{"compound": "ZrTa", "space_group": "P4/nmm", "method": "HSE03", "θ_D from elastic constants [K]": 265.9}
{"compound": "As2TeSeCl2", "space_group": "No. 2", "method": "optB88-vdW", "CBM effective mass [m_0]": 0.52}
{"compound": "BaSr4N2O2", "space_group": "C2/m", "method": "r2SCAN+D3(BJ)", "remark": "doubtful", "m_h* (harmonic average over directions) [m_0]": 1.943}
{"compound": "Fe2InB2", "space_group": "No. 65", "method": "rMS-RPBEl", "remark": "not the ground state", "net magnetization [μ_B/atom]": 0.54}
{"compound": "ordered Ga0.8Al0.2P0.4As0.6", "space_group": "No. 160", "system": "-3% (0001) biaxial strain", "method": "PBEsol", "average volume per atom [A^3/atom]": 20.7}
{"compound": "VGeO4", "space_group": "I-4", "system": "-1% uniaxial strain along [001]", "method": "PBEsol", "average volume per atom [A^3/atom]": 18.3}
{"compound": "Ni2CuAl", "space_group": "No. 139", "system": "-1% (001) biaxial strain", "method": "HSE06", "lowest zone-centre optic mode frequency (negative when imaginary) [cm-1]": 197.5}
{"compound": "NaCd2InSe2S2", "space_group": "No. 42", "method": "PBEsol", "polycrystalline longitudinal sound velocity [km/s]": 3.636, "speed of sound (shear waves, polycrystal) [km/s]": 1.635, "θ_D from elastic constants [K]": 182.7}
{"compound": "Cu3Sn", "space_group": "No. 194", "system": "+3% (11-20) biaxial strain", "method": "HISS", "calculated E_g [eV]": 0.00, "observed": "unstrained Cu3Sn (Cmcm): band gap 0 eV (metallic, no gap)"}
{"compound": "AgCuZnSiTe2Se2", "space_group": "No. 1", "method": "HSE06", "highest Gamma-point phonon wavenumber of the calculated cell [cm-1]": 383.7, "enthalpy of mixing ΔH_mix from the I-4 end members AgCuZnSiSe4 and AgCuZnSiTe4 [meV per atom]": 12.18}
{"compound": "BaMg2AgZn", "space_group": "No. 107", "method": "AM05", "average volume per atom [A^3/atom]": 25.6}
{"compound": "TaAu3", "space_group": "No. 187", "method": "PBEsol", "ρλ figure of merit for basal-plane transport [10⁻¹⁶ Ω m²]": 10.26, "(ρλ)_c [10⁻¹⁶ Ω m²]": 13.86}
{"compound": "Si2CGe", "space_group": "No. 156", "method": "LDA", "formation energy per atom [eV per atom]": 0.35}
{"compound": "Sc3LiAl2", "space_group": "No. 123", "method": "SevenNet-l3i5 (machine-learned potential)", "formation energy per atom [eV per atom]": -0.27}
{"compound": "RbK2H3", "space_group": "Immm", "method": "PET-MAD-S 1.6 (machine-learned potential)", "average volume per atom [A^3/atom]": 25.1}
{"compound": "LaBS3", "space_group": "C2/m", "method": "PBEsol", "remark": "doubtful: two programs disagree under PBEsol", "CBM effective mass [m_0]": 1.92}